Calculated properties

AM05 run on tetragonal CdSiBi2 (I-42d) (remark: without LO-TO splitting) finished: highest-frequency Γ mode without LO–TO splitting = 298 cm-1
PBEsol run on Th2Si (I4/mcm) finished: lowest Γ-point phonon frequency excluding acoustic modes (imaginary reported as negative) = -43.15 cm-1
PBE run on cubic AgO2 (Fd-3m) finished: ΔEf = 0.43 eV per atom
PBE run on TiSiC2 (P3m1), -1.2% biaxial strain in the (0001) plane finished: theoretical VBM–CBM gap = 1.01 eV
PBEsol run on W2Mo2Se3STe4, atomically thin sheet, +1.5% biaxial strain in its plane (remark: doubtful) finished: electron affinity χ = 4.48 eV
PBE run on MnFePt3Ni3 (P-4m2), -3% biaxial strain in the (001) plane finished: net magnetic moment μ = 1.21 Bohr magnetons per atom
r²SCAN+D3(BJ) run on trigonal Pb7Si (P3m1) (remark: doubtful: it includes the strain energy of another functional's geometry) finished: ΔEf = 0.34 eV per atom
PBE+U run on tetragonal Eu2SrCl6 (P42/mnm) finished: V/N = 34.2 Å^3/atom
PW91 run on HfSnS2Se2, sheet, +1.6% biaxial strain in its plane finished: density of states N(E) averaged over approximately EF ± 0.2 eV = 0.105 states/eV per atom
PBEsol run on NiP3 (Im-3) finished: ΔEf = -0.40 eV per atom [measured: formation enthalpy -48 kcal/mol (298 K)]
PBE run on TiYO3 (P3m1), at 5 GPa finished: density of states N(E) averaged over approximately EF ± 0.2 eV = 0.388 states/eV per atom, spin polarisation near the Fermi level = 94.30 %, maximum spin magnetic moment on a single atom = 0.873 Bohr magnetons [measured: TiYO3 (Pnma): ordered moment 0.753 μB (for Ti, the component along the 7.6 Å axis, at 2 K, by neutron diffraction, on a powder)]
LDA run on In4PAs2Sb (Pmm2), +1.2% biaxial strain in the (001) plane finished: E_strain = 1.914 meV/atom, direction-averaged in-plane stress σip (positive for tension) = 0.888 GPa
PBE run on inverse Heusler Fe2NiSi, at 20 GPa finished: theoretical VBM–CBM gap = 0.00 eV
r²SCAN+rVV10 run on hexagonal ZrTiN2 (P-6m2) (remark: doubtful) finished: average Fermi velocity = 4.309 10⁵ m/s
PBE run on ZrTi (Pm-3m), at 10 GPa finished: density of states N(E) averaged over approximately EF ± 0.2 eV = 1.834 states/eV per atom, average Fermi velocity = 3.475 10⁵ m/s
PBE+D3(BJ) run on trigonal Sn2S3Se (P3m1), +0.75% biaxial strain in the (0001) plane finished: cell parameter a = 3.741 Å, c = 23.33 Å, ρ_calc = 4.847 g cm⁻³, average distance from each atom to its closest neighbor = 2.622 Å, minimum distance from Se to its nearest neighbors = 2.699 Å, longest Se–neighbour distance in the first coordination sphere = 2.702 Å